AlHfNb2 [P4/mmm], on the lattice of TaNb2Al; WC; N(E) within ~0.2 eV of E_F 0.895 states/eV per atom; average Fermi velocity 3.262 10⁵ m/s
Al2InN4Sc [Cm]; r2SCAN; formation energy from the elements -1.09 eV/atom
AgTaWMo [Pmmm]; PBEsol; volume per atom 16.2 Å3/atom
Sc3Ir2In3 [P-62m]; HISS; calculated VBM–CBM gap 0.00 eV
Al2AsIn3P4 [R3m]; PBEsol; formation energy from the elements -0.32 eV/atom
Bi3Ca2Cd2K4Sb [Fmm2]; HISS; electron effective mass m* 0.10 mₑ
As3SbSn2Zn2 [C2]; optB88-vdW (remark: doubtful: it includes the strain energy of another functional's geometry); formation energy from the elements -0.13 eV/atom
Co2GeLaSi [I4mm]; SevenNet-l3i5 (machine-learned potential); highest phonon frequency at q = 0 for the cell used in the calculation 332.6 cm-1; mixing enthalpy with respect to I4/mmm LaCo2Ge2 and I4/mmm LaCo2Si2 4.396 meV atom⁻¹
Cu2HgPbS4 [I-42m], +1% biaxial strain in the (001) plane; HSE06; N(E) within ~0.2 eV of E_F 0.020 states/eV per atom; strain energy 0.845 meV atom⁻¹; mean in-plane stress (negative in compression) 0.637 GPa
As2F2O6Ti [P-3m1]; SevenNet-0+D3(BJ) (machine-learned potential); volume per atom 14.7 Å3/atom
HgLi2MgN2 [R3m]; PET-OMat-S (machine-learned potential); min. optical phonon freq. at Γ (imag. as negative) 106.0 cm-1
CuIn2PSe2 [I-4m2]; PET-OMat-S (machine-learned potential) (remark: without LO-TO splitting); maximum zone-center phonon frequency (no LO-TO splitting) 298 cm-1
CuI4Tl [I-4]; N12 (remark: doubtful: it relaxed to a cell whose proportions differ from the given one's by over 8%); formation energy from the elements -0.28 eV/atom
AlPt [C2/m]; LDA; N(E) within ~0.2 eV of E_F 0.192 states/eV per atom; average Fermi velocity 7.629 10⁵ m/s; polarization-averaged intraband plasma energy 4.905 eV; direction-averaged resistivity scaling figure of merit (ρ_0λ) 18.31 10⁻¹⁶ Ω m²
NiSi2Zr [P4/nmm]; PET-OMat-S (machine-learned potential); min. optical phonon freq. at Γ (imag. as negative) 144.4 cm-1
ordered SrSe0.8Te0.2 [Immm], +2.4% uniaxial strain along [001]; r2SCAN; volume per atom 32.6 Å3/atom
OY3Zr [Pm-3m]; r2SCAN; formation energy from the elements -1.18 eV/atom
LaLiPtSn [F-43m], on the lattice of LiScPtSn; HSE06; calculated VBM–CBM gap 1.34 eV
LaO8V2Y [I-4], -1% biaxial strain in the (100) plane; r2SCAN; unit-cell parameter c 11.46 Å; density ρ 5.066 g/cm^3; mean nearest-neighbour distance 1.837 Å; shortest center-to-vertex distance in the O coordination polyhedron 1.716 Å; maximum first-shell O–neighbour separation r_max 1.722 Å; (100) out-of-plane strain 1.067 %
Heusler Pd2ScSn, +3% uniaxial strain along [001]; CHGNet 0.3.0 (machine-learned potential); volume per atom 18.0 Å3/atom [observed: unstrained Pd2ScSn (Fm-3m): volume 17.19 Å³/atom (diffraction)]
MnCoPtAu [Pmmm]; AM05 (remark: not the ground state; doubtful: the run may have ended in a false, metastable or unconverged electronic or spin state); magnetization M 0.41 μ_B/atom
NaAgF2 [P21/m], +1% uniaxial strain along [100]; CHGNet 0.3.0 (machine-learned potential); volume per atom 14.4 Å3/atom
HfFeGa5 [P4/mmm], -1.2% uniaxial strain along [100]; r2SCAN; volume per atom 15.6 Å3/atom
TlSe-type In0.5Ga0.5Te, +1% biaxial strain in the (110) plane; r2SCAN (remark: without LO-TO splitting); maximum zone-center phonon frequency (no LO-TO splitting) 223 cm-1
Ni2B [C2/m]; optB86b-vdW+SOC; N(E) within ~0.2 eV of E_F 0.463 states/eV per atom
CuIrSrZn [R3m]; HSEsol; volume per atom 20.8 Å3/atom
Ga3O14Si2TaZn3 [P321]; WC (remark: doubtful: it includes the strain energy of another functional's geometry); formation energy from the elements -2.03 eV/atom
HfN3NbZr [P-6m2]; r2SCAN; room-temperature resistivity 60.1 uOhm cm
Al3BP4 [P6_3mc]; PBEsol; average lattice thermal conductivity at 300 K 58.83 W/mK; κ_L perpendicular to c at 300 K 58.59 W/mK; c-axis phonon thermal conductivity κ_ph at T = 300 K 59.30 W/mK; mean κ_lat of the monoisotopic crystal at T = 300 K 58.98 W/mK
In5NP2As2 [R3m]; PBEsol (remark: without LO-TO splitting); maximum zone-center phonon frequency (no LO-TO splitting) 494 cm-1
O2Si [P2_1]; SCAN+rVV10; calculated minimum vertical band gap 6.226 eV [observed: O2Si (P42/mnm): optical gap 8.75 eV (single crystal, 290 K, optical absorption threshold)]
Al2Co3Si [P4/mmm]; r2SCAN; volume per atom 11.0 Å3/atom